Simulation summary

Compound; Space group; System; experimental value; Theory; Remark; Result
CuPt-ordered InAlP2; R3m; -; Al0.5In0.5P (alloy, F-43m): smallest direct gap = 2.69 eV (film, 5 K); HSE06@PBE; -; calculated band gap 2.06 eV
Pt2Sb; P4/nmm, No. 129; -; -; GGA-PBE; -; calculated band gap 0.00 eV
Ag2In; R-3m, No. 166; -; -; GGA-PBEsol; -; formation energy 0.02 eV/atom
Ga3PAs2; I-4m2, No. 119; -; -; GGA-PBE; -; bulk modulus 66 GPa
TaMoS3Se; P3m1; -0.5% biaxial strain in the (0001) plane; -; rev-vdW-DF2; -; density of states within about 0.2 eV of the Fermi level 0.437 states/eV per atom
TiNbCN; P3m1, No. 156; -; -; rSCAN; -; density of states within about 0.2 eV of the Fermi level 0.537 states/eV per atom
V6SbN2; P312, No. 149; -; -; r²SCAN; -; density of states within about 0.2 eV of the Fermi level 0.795 states/eV per atom
Ag3LiS2; Ibam, No. 72; ε_[100] = -1.5%, uniaxial; -; GGA-PBEsol; -; "lattice constant a 6.690 Å; lattice constant b 11.94 Å; lattice constant c 6.196 Å; density 5.296 g/cm³; mean distance to the nearest neighbour 2.354 Å; shortest distance from Li to its first shell of neighbours 2.418 Å"
ordered InP0.8As0.2; R3m, No. 160; +1.5% biaxial strain parallel to (0001); -; MACE-MPA-0 (machine-learned potential); -; "energy relative to the unstrained cell 4.731 meV/atom; mean in-plane stress, positive in tension 1.819 GPa"
SnSi5Ge6; C2, No. 5; +2% biaxial strain parallel to (010); -; r²SCAN; without LO-TO splitting; highest zone-center phonon frequency 397 cm-1
KRuHf2O6; C2/m, No. 12; -; -; MACE-MPA-0 (machine-learned potential); -; "shear modulus (Hill average) 26.15 GPa; Young's modulus (Hill average) 70.18 GPa; Poisson's ratio (Hill average) 0.342; longitudinal speed of sound in a polycrystal 4.069 km/s; transverse speed of sound in a polycrystal 1.995 km/s; elastic Debye temperature 270.6 K"
α-zirconium; -; +1.5% biaxial strain parallel to (10-10); -; PW91+SOC; -; density of states within about 0.2 eV of the Fermi level 1.076 states/eV per atom
BaSrTi2O6; P4/mmm; -; BaSrTi2O6 (alloy, Pm-3m): smallest direct gap = 3.96 eV (film, optical transmittance); PBE0; -; calculated smallest direct gap 4.165 eV
Sc3InAl2N6; P3m1; -; -; SCAN; -; mean electron effective mass 0.45 m_e
In2NAs; Pmn21; +3.6% biaxial strain in the (001) plane; -; GGA-PBE; -; "longest distance from In to its first shell of neighbours 2.332 Å; strain normal to the (001) plane -2.746 %"
NbMo2S3Se3; P3m1; +2.25% biaxial strain in the (0001) plane; -; PBE+rVV10L; -; calculated band gap 0.00 eV
Mg2HgSeTe2; I-4m2, No. 119; -; -; PBEsol+D3; -; elastic Debye temperature 152.3 K
Sn3SiGe4; P-43m; -; -; GGA-PBEsol; -; density of states within about 0.2 eV of the Fermi level 0.030 states/eV per atom
half-Heusler ErNiSb; F-43m; -0.75% biaxial strain in the (001) plane; -; GGA-PBEsol; -; net magnetic moment 0.95 μB/atom
CoAu2Cu; C2/m, No. 12; shear strain of +6.75% between the [100] and [010] directions; -; EAM (force field); -; "energy relative to the unstrained cell 6.464 meV/atom; shear stress 2.129 GPa"
In2GaN3; P3m1, No. 156; -; -; GGA-PBEsol; -; "elastic constant C44 53.37 GPa; Poisson's ratio (Hill average) 0.313; Vickers hardness (empirical estimate) 9.470 GPa; longitudinal speed of sound in a polycrystal 5.863 km/s; transverse speed of sound in a polycrystal 3.059 km/s; elastic Debye temperature 421.8 K"
SrMn2As2; P-3m1, No. 164; -; ordered moment = 3.6 μB (trigonal CaAl2Si2-type, for Mn, neutron diffraction); GGA-PBE; -; "density of states within about 0.2 eV of the Fermi level 0.360 states/eV per atom; largest spin moment on one atom 3.377 μB"
LaSi6; P4/nbm; -; -; GGA-PBEsol; -; calculated band gap 0.00 eV
Ge3BrI5; P3m1, No. 156; -; -; HSE06@PBE; -; calculated smallest direct gap 2.393 eV
SrBaHf2O6; Fm-3m, No. 225; -; -; MACE-MPA-0 (machine-learned potential); -; bulk modulus 162 GPa
ScInGa2O6; P3m1; at 6 GPa; -; GGA-PBEsol; -; static dielectric constant 19.1
MgZn2O3; Cm, No. 8; +3.6% biaxial strain parallel to (100); -; rigid-ion Morse (force field); -; "energy relative to the unstrained cell 16.68 meV/atom; mean in-plane stress, positive in tension 6.255 GPa"
zirconium disulphide; P-3m1, No. 164; -1% biaxial strain parallel to (0001); -; PBE+D3(BJ); -; mean electron effective mass 0.51 m_e
rocksalt lithium chloride; -; (110) biaxial strain, ε∥ = +2%, ε⊥ = 0; unstrained LiCl (Fm-3m): band gap = 9.5 eV (approximate, exciton absorption not clearly separated, optical absorption); r²SCAN; -; calculated smallest direct gap 6.997 eV
InAlAsN; Pmm2, No. 25; -; -; GGA-PBE; -; mean Fermi velocity 7.385 10⁵ m/s
AuCdPb8; C222, No. 21; -; -; GGA-PBE; -; volume 31.3 Å³/atom
Sn3S2Se4; -; 2D sheet, biaxial strain ε∥ = +0.8%; -; HSE; doubtful; ionization energy 6.56 eV